TPSS run on Ti3GeO8 [#8], +1.5% equibiaxial strain in (100) finished: computed E_g^dir = 2.694 eV
HSE06@PBE run on Mo2S3Te [#156], -4.5% equibiaxial strain in (0001) finished: computed E_g^dir = 1.504 eV
AM05 run on TaNbO5 [P2/m], +2.25% shear strain between [001] and [010] finished: computed E_g^dir = 1.792 eV
HSE06@PBE run on SnGe2SeTe2 [P3m1], +3.6% shear strain between [0001] and [1-100] finished: computed E_g^dir = 0.398 eV
PBEsol+D3(BJ) run on KInSe2 [I-42d], +1% biaxial strain in the (001) plane finished: computed E_g^dir = 1.284 eV [experimental value: KInSe2 (C2/c): optical gap = 2.71 eV (at an unstated temperature, from a Tauc plot of absorption, on a film)]
PBE+D3(BJ) run on Al4PAs2Sb [#25], under uniaxial strain of +0.5% in the [001] direction finished: computed E_g^dir = 0.957 eV
HSE run on rhombohedral bismuth ferrite [#161] finished: computed E_g^dir = 3.360 eV, largest local magnetic moment (spin contribution) = 4.110 Bohr magnetons [experimental value: ordered moment = 3.8 μB (for Fe, approximate)]
vdW-DF run on β-silicon nitride, starting from the P63 structure finished: computed E_g^dir = 4.457 eV [experimental value: Si3N4 (Fd-3m): band gap = 4.85 eV (powder, soft X-ray emission and absorption)]
HSE06@PBE run on silicon carbide [#156] finished: computed E_g^dir = 3.920 eV [experimental value: SiC (3C, F-43m): smallest direct gap = 6.0 eV (298 K)]
r²SCAN run on HfWO5 (hafnium tungsten oxide) [#31] finished: computed E_g^dir = 1.253 eV
WC run on CsRbSnCl6 (cesium rubidium tin chloride) [#216] finished: computed E_g^dir = 2.534 eV
PBE0@PBE run on K2Te [Fm-3m], +0.5% biaxial strain in the (110) plane finished: computed E_g^dir = 3.550 eV
TASK run on monoclinic zirconia finished: computed E_g^dir = 4.894 eV [experimental value: smallest direct gap = 5.3 eV (monoclinic, electron energy loss spectroscopy)]
HSE06@PBE run on zircon-type hafnium silicate, +3.6% [100] uniaxial strain, lateral dimensions fixed finished: computed E_g^dir = 7.381 eV
HSE run on Bi4NO4I [#12] finished: computed E_g^dir = 1.037 eV
PBEsol+D3 run on Au2BiSbS4 [Cc] finished: computed E_g^dir = 1.600 eV
DFT-LDA run on SnSi3O8 [R3m], at 5 GPa finished: computed E_g^dir = 3.308 eV
optB86b-vdW run on GaAlN2 [P4/mmm] finished: computed E_g^dir = 1.998 eV
PBEsol+D3 run on GeSnI4, sheet, +1.5% biaxial strain in its plane finished: computed E_g^dir = 2.352 eV
GW (G0W0@PBE) run on rock-salt ZnO [Fm-3m], +3% shear strain between [110] and [001] finished: computed E_g^dir = 2.837 eV [experimental value: unstrained ZnO (wurtzite, P63mc): band gap = 3.2 eV]
GGA-PBE run on SnSi2O6 [#5], pressurized to 3 GPa finished: computed E_g^dir = 3.544 eV
GGA-PBEsol run on Cd3ZnSe4 (cadmium zinc selenide) [#4], under uniaxial strain of +1% in the [001] direction finished: computed E_g^dir = 0.651 eV
GGA-PBE run on BiSb3Se2Te4, nanosheet, uniaxial strain of +1.6% in the sheet plane, transverse to the shortest primitive vector finished: computed E_g^dir = 0.906 eV
PBE0@PBE run on Ga2TeSe [#160] (remark: doubtful: the step to a band edge, which was taken from another method's bands, may not hold here) finished: computed E_g^dir = 1.101 eV [experimental value: GaTe0.5Se0.5 (alloy, monoclinic, C2/m): band gap = 1.8 eV (nanostructure, photoluminescence)]
GW (G0W0@PBE) run on ScGaAl2N4 (scandium gallium aluminum nitride) [#156] finished: computed E_g^dir = 4.366 eV
GW (G0W0@PBE) run on AlBN2 [R3m], at 10 GPa finished: computed E_g^dir = 5.511 eV
PBE0@PBE run on GeBi2Te4, nanosheet, uniaxial ε = +2% along the shortest lattice translation finished: computed E_g^dir = 1.419 eV
HSE06@PBE run on CdZnAl4O8 (cadmium zinc aluminum oxide) [#216], pressurized to 20 GPa finished: computed E_g^dir = 5.542 eV
GGA-PBE run on Sc5In2N7 (scandium indium nitride) [#12] finished: computed E_g^dir = 0.902 eV
DFT-LDA run on Pb2SeTe [#160] finished: computed E_g^dir = 0.909 eV [experimental value: PbSe0.5Te0.5 (alloy, Fm-3m): band gap = 0.3 eV (300 K, optical gap)]
HSE run on PbAs2S2Te2 [#166] finished: computed E_g^dir = 0.743 eV
optB88-vdW run on Sb8Te3Se9 [Pm], +1% uniaxial strain along [010] finished: computed E_g^dir = 0.578 eV